Calculated properties

[PBE] ordered CdS0.5Se0.5 in P-4m2, No. 115, under biaxial strain of -2.4% in the (001) plane: volume = 27.2 Å3/atom
[RPBE] Li3As in P63/mmc, No. 194, uniaxially strained by +3% along [0001]: volume = 17.5 Å3/atom [experimental value: unstrained Li3As (P63/mmc): volume 16.27 Å³/atom (diffraction)]
[LDA] SnSi5 in I-4m2, No. 119, under biaxial strain of -3% in the (001) plane: volume = 21.1 Å3/atom
[PBEsol] BN in F-43m, -2% biaxial strain in the (111) plane: volume = 5.7 Å3/atom [experimental value: unstrained BN (F-43m): volume 5.91 Å³/atom (diffraction)]